Simulation summary

According to DFT (r2SCAN), Sc4PAs3 [Cmmm] (-1.5% uniaxial strain along [010]) has a volume of 20 Å³/atom.
According to GFN1-xTB (tight binding), tetragonal GaAl2As3 [I-4m2, tetragonal] (under biaxial strain of +1.2% in the (110) plane) has a volume of 23 Å³/atom.
According to DFT (PBEsol), monoclinic Al2In2NP2As [Pm, monoclinic] has a volume of 20 Å³/atom.
At the DFT (PBEsol) level, rhombohedral CuAlSn2O6 [R3, rhombohedral] (pressure: 8 GPa) shows a volume of 10 Å³/atom.
At the PBEsol+D3(BJ) level, trigonal AcScTeO6 [P312, trigonal] (-1% [0001] uniaxial strain) shows a volume of 14 Å³/atom.
At the DFT (r2SCAN) level, cubic LiYRhSb [F-43m, cubic] shows a volume of 18 Å³/atom.
At the PET-MAD-S 1.6 (machine-learned potential) level, orthorhombic Ta3Ir5 [Amm2, orthorhombic] (pressure: 6 GPa) shows a volume of 15 Å³/atom.
At the PET-OMAD-S (machine-learned potential) level, TaAlSi [Fdd2] shows a volume of 15 Å³/atom.
According to DFT (PBEsol), tetragonal ScAl4P5 [I-4, tetragonal] has a volume of 21 Å³/atom.
According to DFT (PBEsol), LaPd2Au2Ag [Imm2] has a volume of 19 Å³/atom.
According to DFT (PBEsol), OsCuAl [P4/nmm] has a volume of 13 Å³/atom.
According to hybrid DFT (HSE06), rhombohedral Zr2ZnAl3 [R-3m, rhombohedral] has a volume of 17 Å³/atom.
According to PET-OMat-S (machine-learned potential), PbSnSTe [P2/m] has a volume of 30 Å³/atom.
At the r2SCAN+rVV10 level, rhombohedral Li2ReCl6 [R-3, rhombohedral] shows a volume of 21 Å³/atom.
According to PET-MAD-S 1.6 (machine-learned potential), hexagonal AgZnSn [P6_3mc, hexagonal] has a volume of 23 Å³/atom.
At the DFT (r2SCAN) level, tetragonal LaRh2Si2P [I4/mmm, tetragonal] shows a volume of 19 Å³/atom.
At the DFT (r2SCAN) level, tetragonal La3Ga2 [I4/mmm, tetragonal] (under biaxial strain of +1.5% in the (001) plane) shows a volume of 29 Å³/atom.
At the DFT-LDA level, tetragonal ordered Mg0.5Cd0.5Se [I4_1/amd, tetragonal] shows a volume of 21 Å³/atom.
According to r2SCAN+SOC, Lu2Cu2S2TeSe [Cm] has a volume of 22 Å³/atom.
At the hybrid DFT (HSE06) level, WMoRuPt [Ama2] shows a volume of 15 Å³/atom.
According to BEEF-vdW, AuPt3 [I4/mmm] has a volume of 17 Å³/atom.
In the lab, unstrained Ag3Sn (Pmmn) shows a volume of 18.49 Å³/atom (diffraction). According to DFT (r2SCAN), ε-Ag3Sn [Pmmn, orthorhombic] (under biaxial strain of +1% in the (001) plane) has a volume of 19 Å³/atom.
At the SevenNet-0 (machine-learned potential) level, tetragonal BeAl2SiN4 [I-42m, tetragonal] shows a volume of 10 Å³/atom.
At the DFT (r2SCAN) level, trigonal Mg2Cd3HgSe6 [P3m1, trigonal] shows a volume of 28 Å³/atom.